RbC$_2$H (space group P4/nmm) by r²SCAN+rVV10 → formation energy from the elements 0.27 eV/atom
SrTl$_2$Ga$_2$ (space group I4/mmm) by r2SCAN → slope of wavenumber versus pressure for the highest mode at the Brillouin zone centre 8.45 cm⁻¹ per GPa, Grüneisen parameter γ of the highest Γ-point mode 1.58, pressure derivative of the highest Raman-active phonon frequency 8.45 cm⁻¹ per GPa, γ$_{min}$ for Γ-point modes with ω > 50 cm⁻¹ 1.15, bulk modulus from hydrostatic compression 42 GPa, frequency of the highest optical mode at q = 0 neglecting LO–TO splitting 222 1/cm
NaMoO$_2$(PO$_4$) (space group P2$_1$/c) by r2SCAN → ε(0) 12.0
tetragonal ReO$_2$ by r2SCAN → D$_{calc}$ 11.21 g cm⁻³, energy above the lowest-energy combination of other phases 144 meV atom⁻¹, N(E$_F$) 0.40 per eV per atom; vs observed: ReO2 (orthorhombic, Pbcn): density = 11.4 g/cm³ (298 K)
NaLi(NO$_3$)$_2$ (space group R-3) by r²SCAN, of the electrons alone, at long wavelengths → n 1.542, Δn 0.244
CdSiSe2S (space group C2221) by DD-r²SCANH with spin-orbit coupling → computed energy gap 3.75 eV
Hg$_2$GeTe$_4$ (space group I-4) by HSE06 → computed energy gap 0.79 eV; vs observed: band gap = 0.4 eV (polycrystal, Goldsmid-Sharp estimate from the measured Seebeck maximum)
Ti$_4$ReGa$_3$ (space group I4/mcm) by PBE → highest magnetic moment on any atom 0.26 μ_B, volume magnetization μ$_{0M}$ 0.12 T, absolute DOS spin polarization at E$_F$ 22 %, min(E$_{non}$-FM) − E$_{FM}$ 3 meV per magnetic atom
AcGaO$_3$ (space group Cmcm) by r2SCAN → electron effective mass 0.47 m0
LaSn$_2$Bi (space group P4/mmm) by r2SCAN → D$_{calc}$ 8.36 g cm⁻³, energy above the lowest-energy combination of other phases 108 meV atom⁻¹, cohesive energy per atom 3.73 eV/atom, N(E$_F$) 0.58 per eV per atom
Nb$_5$Pt$_3$ (space group C2) by r2SCAN → spin polarization of the current (negative for minority spin) 0.0 %, smallest principal value of the plasma frequency tensor 1.34 eV, largest principal value of the plasma frequency tensor 1.82 eV, resistivity–mean free path product 33.8 10⁻¹⁶ Ω m², ρ × λ (best axis) 27.7 10⁻¹⁶ Ω m², ρ × λ (worst-case axis) 42.3 10⁻¹⁶ Ω m²
Cu2NiSiO5 (space group C2/m) by r²SCAN+U → minimum energy spacing between the highest and second-highest valence bands near the band edge 0.45 eV, minimum eigenvalue of the hole effective-mass tensor 1.32 m0, largest principal effective mass of holes 8.69 m0, VB1–VB2 splitting at the VBM 0.60 eV, energy of the lowest opposite-spin conduction state above the conduction band minimum 0.05 eV, abs(E$_v$↑ − E$_v$↓) 0.26 eV
BaSrNH (space group P3m1) by r²SCAN+rVV10 → cell volume per atom 21.3 Å³/atom
Zr6AgBi2 (space group P-62m) by PBEsol → D$_{calc}$ 8.84 g cm⁻³, N(E$_F$) 0.83 per eV per atom
orthorhombic InS (space group Pnnm) by optB86b-vdW → formation energy from the elements -0.57 eV/atom; vs observed: formation enthalpy = -33 kcal/mol, or -0.716 eV/atom (298 K)
BaSeO$_4$ (space group I4$_1$/a) by r2SCAN → formation energy from the elements -1.85 eV/atom; vs observed: BaSeO4 (Pnma): formation enthalpy = -280 kcal/mol (298 K)
HgGaAlTe$_4$ (space group I-4) by r²SCAN+rVV10 → formation energy from the elements -0.40 eV/atom
BaCuScTe$_3$ (space group Cmcm) by HSE06 → computed energy gap 0.92 eV
Y2MgSi2 (space group P4/mbm) by r2SCAN → D$_{calc}$ 3.94 g cm⁻³, energy above the lowest-energy combination of other phases -66 meV atom⁻¹, cohesive energy per atom 4.64 eV/atom, N(E$_F$) 0.29 per eV per atom
ThRu$_4$Sb$_{12}$ (space group Im-3) by r2SCAN → total magnetic moment per atom 0.00 Bohr magnetons per atom
BaMgCdAs$_2$ (space group P3m1) by r2SCAN → D$_{calc}$ 5.15 g cm⁻³, energy above the lowest-energy combination of other phases -6 meV atom⁻¹, cohesive energy per atom 3.10 eV/atom
HfCuSi$_2$ (space group P4/nmm) by r²SCAN+rVV10 → width of the hyperbolic energy window 0.00 eV, chroma 3, perceptual lightness L* 77, a* value 1, CIE 1976 colour parameter b* 2, lowest plasma energy ħω_p over all polarisations 3.73 eV
Tl$_3$Sb (space group R-3c) by PBEsol → logarithmic average phonon frequency ω$_{log}$ 4.5 meV, London penetration depth λ$_L$ in the clean limit 55 nm, clean-limit coherence length 182 nm, superconducting gap anisotropy on the Fermi surface 44 %, electron–phonon coupling constant times mean square phonon energy 34 meV², thermodynamic critical magnetic field at 0 K 23 mT
BaSi$_3$ (space group P6$_3$/mmc) by r²SCAN+rVV10 → cell volume per atom 23.1 Å³/atom
PdBe$_3$ (space group P6$_3$/mmc) by PBE → computed energy gap 0.00 eV
LaRu (space group Pnma) by r2SCAN → total magnetic moment per atom 0.00 Bohr magnetons per atom
NaLiPdSe$_2$ (space group Cmc2$_1$) by r2SCAN → computed energy gap 0.74 eV
GaGeSe (space group P63mc) by r²SCAN+rVV10 → computed energy gap 0.60 eV
KPt$_6$B$_4$ (space group P-3m1) by r²SCAN, from the optical spectrum → free-carrier plasma energy 4.03 eV
Sc(NH$_2$)$_3$ (space group P-1) by r²SCAN+D3 → cell volume per atom 9.6 Å³/atom
Li$_2$ZnAl (space group Fm-3m) by r²SCAN, for the best-conducting or the mean polarisation → energy ħω_pl of the lowest plasma resonance (highest-conductivity or mean polarisation) 12.21 eV
Lu$_2$Ni$_2$Pb (space group Cmmm) by r²SCAN+rVV10 → D$_{calc}$ 11.63 g cm⁻³, energy above the lowest-energy combination of other phases -22 meV atom⁻¹, cohesive energy per atom 4.95 eV/atom, N(E$_F$) 0.53 per eV per atom